Calculated properties

Sr3Au2Sn3Pb in P-1 (P1 order with 0% unlike pairs) was studied in DFT (PBEsol), where its volume equals 28.3 Å³ per atom.

Within DFT (PBEsol), Lu4NO3 in Pm-3m, No. 221 is found to have a volume of 12.6 Å³ per atom.

Within WC, In4SiO8 in C2/m, No. 12 (at 12 GPa) is found to have a volume of 11.6 Å³ per atom.

Bi2Te3 (dibismuth tritelluride) in R-3m, No. 166 (at 3 GPa) was studied in MS-B86bl, where its volume equals 31.0 Å³ per atom. Experiment gives Bi2Te3 (R-3m) at ambient pressure a volume of 33.95 Å³/atom (diffraction).

Within PET-OMAD-S (machine-learned potential), Cu2HgSiS4 in I-42m, No. 121 is found to have a volume of 18.7 Å³ per atom.

O (oxygen) in Cmme, No. 67 was studied in rVV10, where its volume equals 11.9 Å³ per atom.

CuCoP2O7 in C2, No. 5 (at 8 GPa) was studied in DFT (PBEsol), where its volume equals 10.1 Å³ per atom. As measured, CuCoP2O7 (P1) at ambient pressure has a volume of 10.79 Å³/atom (293 K, diffraction).

Within HSE06 hybrid DFT, Nb2CuCS2 in P3m1 is found to have a volume of 14.6 Å³ per atom.

Sr2La2CoW2O12 in R-3m, No. 166 was studied in DFT (PBEsol), where its volume equals 12.4 Å³ per atom.

C10H6N4O4 in Fmmm, No. 69 (at 1 GPa) was studied in HSE06+D3(BJ), where its volume equals 9.2 Å³ per atom. When C10H6N4O4 (Fmmm) at ambient pressure is measured, the volume is 9.86 Å³/atom (293 K, diffraction).

Cu3BiSe4 in P-43m, No. 215 was studied in MACE-MPA-0 (machine-learned potential), where its volume equals 24.0 Å³ per atom.

Within OFR2, CdSe in Fm-3m (+1.5% uniaxial strain along [001]) is found to have a volume of 22.6 Å³ per atom. Measurements on unstrained CdSe (P63mc) find a volume of 28.05 Å³/atom (diffraction).

Within PET-MAD-S 1.6 (machine-learned potential), ordered Hf0.5Ti0.5PdNiAl in Pmn21, No. 31 ((001) biaxial strain, ε = +2%) is found to have a volume of 14.7 Å³ per atom.

C6H18B3Cl6N3Si3 in R3c, No. 161 was studied in rVV10, where its volume equals 12.6 Å³ per atom. Experimentally, it has a volume of 13.68 Å³/atom (diffraction).

Cr8Ru in I4/mmm was studied in r2SCAN meta-GGA, where its volume equals 11.6 Å³ per atom.

Ca2Al2S2Se3 in P-3m1, No. 164 was studied in rev-vdW-DF2, where its volume equals 24.8 Å³ per atom.

RuO4 (ruthenium tetraoxide) in C2/c, No. 15 (at 1.5 GPa) was studied in MACE-MPA-0+D3(BJ) (machine-learned potential), where its volume equals 14.7 Å³ per atom.

In2AlAs2Sb in P-3m1, No. 164 ((0001) biaxial strain, ε = -1%) was studied in MACE-MPA-0 (machine-learned potential), where its volume equals 23.3 Å³ per atom.

Within DFT (PBEsol), IrRh2Pt12 in I4/m, No. 87 (at 5 GPa) is found to have a volume of 14.5 Å³ per atom.

Sr2Pd2Ag in C2/c was studied in r2SCAN meta-GGA, where its volume equals 24.4 Å³ per atom.

ScS2 in C2/m, No. 12 was studied in DFT (PBEsol), where its volume equals 18.9 Å³ per atom.

AgGaSe2 (silver selenogallate) in Ibam, No. 72 was studied in r2SCAN meta-GGA, where its volume equals 24.1 Å³ per atom. As measured, AgGaSe2 (I-42d) has a volume of 24.42 Å³/atom (diffraction).

Within r2SCAN meta-GGA, Sc6YGaN8 in C2 is found to have a volume of 11.7 Å³ per atom.

VReFe4 in F-43m, No. 216 ((001) biaxial strain, ε = -2%) was studied in DFT-LDA, where its volume equals 10.8 Å³ per atom.

Within CHGNet 0.3.0 (machine-learned potential), ScV2 in P6/mmm (+3% biaxial strain in the (0001) plane) is found to have a volume of 17.5 Å³ per atom.

Within PET-MAD-S 1.6 (machine-learned potential), Sc2Cu2Al in P4/mbm is found to have a volume of 17.0 Å³ per atom.

Y2CoNi4Si3 in P-4m2 (at 2 GPa) was studied in PET-OMat-S (machine-learned potential), where its volume equals 14.6 Å³ per atom.

SnBi2ZrO6 in R3, No. 146 was studied in HSE06 hybrid DFT, where its volume equals 15.4 Å³ per atom.

Within HSE06 hybrid DFT, CdPb3Zn4Se8 in P3m1, No. 156 is found to have a volume of 29.0 Å³ per atom.

Within PET-OMAD-S+D3(BJ) (machine-learned potential), cubic titanium disulphide ((110) biaxial strain, ε = -1%) is found to have a volume of 17.1 Å³ per atom. Experimentally, unstrained TiS2 (C2/m) has a volume of 39.12 Å³/atom (diffraction).

CuOBr in Pna21, No. 33 was studied in DFT-LDA (remark: doubtful: it relaxed to a cell whose proportions differ from the given one's by over 8%), where its volume equals 17.4 Å³ per atom.

Within DFT (PBEsol), YSc2Si4 in Immm is found to have a volume of 17.9 Å³ per atom.